Simulation summary

Crystal & Space group & expt. & Theory & E_form [eV/atom] \\
\hline
double perovskite Sr2CrNbO6 & - & - & r2SCAN+U & -3.13 \\
Eu2AgGa7 & P-4m2, #115 & - & r2SCAN meta-GGA & -0.49 \\
Hf3TaGa2 & Fmm2 & - & r2SCAN meta-GGA & -0.44 \\
Ho5Ir2O12 & C2/m, #12 & - & r2SCAN meta-GGA & -2.92 \\
K2V3Te6 & C2/m & - & r2SCAN+rVV10 & -0.73 \\
TiFe & Pm-3m, #221 & formation enthalpy -45 kJ/mol (at 298 K, by solution calorimetry) & r2SCAN meta-GGA & -0.23 \\
Sr2CeMnO6 & P2_1/c, #14 & - & r2SCAN+U & -3.00 \\
IrGe4 & P3121 & - & r2SCAN+rVV10 & -0.14 \\
W2TeS3 & P3m1, #156 & - & r2SCAN+rVV10 & -0.65 \\
NaWO3 & Pm-3m, #221 & - & r2SCAN meta-GGA & -2.29 \\
RbBaBr3 & R3c & - & r2SCAN+rVV10 & -2.25 \\
HgCd4S5 & R3m & - & r2SCAN+rVV10 & -0.67 \\